Calculated properties

Compound & Symmetry & Case & Method & Remark & Result & lab value \\
\hline
hexagonal TiB$_{2}$ & - & - & DFT-PBEsol & - & mean density of states in a window of roughly ±0.2 eV centred on E$_{F}$ 0.125 states/eV per atom; isotropic shear modulus μ (Hill approximation) 269.6 GPa; Young's modulus (Voigt–Reuss–Hill average) 604.3 GPa; second-order elastic constant C$_{11}$ 676.0 GPa; second-order elastic constant C$_{12}$ 71.20 GPa; second-order elastic constant C$_{13}$ 110.8 GPa & shear modulus = 259 GPa (hexagonal, average shear modulus), Young's modulus = 560 GPa (ceramic, >95% dense), C11 = 690 GPa (single crystal), C12 = 48 GPa (single crystal, dynamic resonance), C13 = 93 GPa (single crystal, dynamic resonance) \\
BaAu2PbO4 & C2/m & - & DFT-PBE & doubtful & mean density of states in a window of roughly ±0.2 eV centred on E$_{F}$ 0.185 states/eV per atom & - \\
WMoB & P3m1 & lattice fixed to that of WMoC & DFT-PBEsol & - & mean density of states in a window of roughly ±0.2 eV centred on E$_{F}$ 0.384 states/eV per atom; mean Fermi speed 5.964 10⁵ m/s & - \\
GdN & Fm$\bar{3}$m & pressure: 12 GPa & WC & - & mean density of states in a window of roughly ±0.2 eV centred on E$_{F}$ 0.086 states/eV per atom; spin polarisation in the vicinity of the Fermi level 48.97 %; highest spin magnetic moment among all atomic sites 6.945 μ_B & GdN (Fm-3m): ordered moment = 7 μB (film, 79.4 nm, for Gd, SQUID saturation magnetisation) \\
PdAg$_{3}$ & I4/mmm & -1.5% strain applied along the [001] axis & DFT (LDA) & - & mean density of states in a window of roughly ±0.2 eV centred on E$_{F}$ 0.282 states/eV per atom; mean Fermi speed 10.13 10⁵ m/s; E(ε) − E(0) 0.572 meV per atom; stress along the uniaxial loading direction (positive for tension) -0.760 GPa & - \\
SrCdRuO$_{4}$ & I4mm & - & DFT-r2SCAN & - & mean density of states in a window of roughly ±0.2 eV centred on E$_{F}$ 0.222 states/eV per atom; spin polarisation in the vicinity of the Fermi level -35.31 %; highest spin magnetic moment among all atomic sites 1.031 μ_B & - \\
CoNi$_{3}$Si$_{4}$ & R3 & +2% (0001) biaxial strain & DFT-PBE & - & mean density of states in a window of roughly ±0.2 eV centred on E$_{F}$ 0.323 states/eV per atom; E(ε) − E(0) 8.228 meV per atom; average in-plane stress (tensile positive) 5.640 GPa & - \\
ReWTe$_{4}$ & - & two-dimensional (2D) nanosheet & WC & - & mean density of states in a window of roughly ±0.2 eV centred on E$_{F}$ 0.323 states/eV per atom & - \\
FeCoPtNi & Pmmm & +0.8% (001) biaxial strain & DFT-PBE & - & mean density of states in a window of roughly ±0.2 eV centred on E$_{F}$ 0.718 states/eV per atom; mean Fermi speed 3.338 10⁵ m/s; spin polarisation in the vicinity of the Fermi level -52.26 %; highest spin magnetic moment among all atomic sites 2.916 μ_B; E(ε) − E(0) 1.528 meV per atom; average in-plane stress (tensile positive) 2.461 GPa & - \\
Co$_{2}$HfSi$_{2}$ & I4/mmm & +2.4% strain applied along the [001] axis & DFT-r2SCAN & - & mean density of states in a window of roughly ±0.2 eV centred on E$_{F}$ 0.401 states/eV per atom & - \\
Ge & - & - & PBEsol+SOC & - & mean density of states in a window of roughly ±0.2 eV centred on E$_{F}$ 0.021 states/eV per atom & - \\
SrMgOsO$_{4}$ & I4mm & - & DFT-r2SCAN & - & mean density of states in a window of roughly ±0.2 eV centred on E$_{F}$ 0.369 states/eV per atom & - \\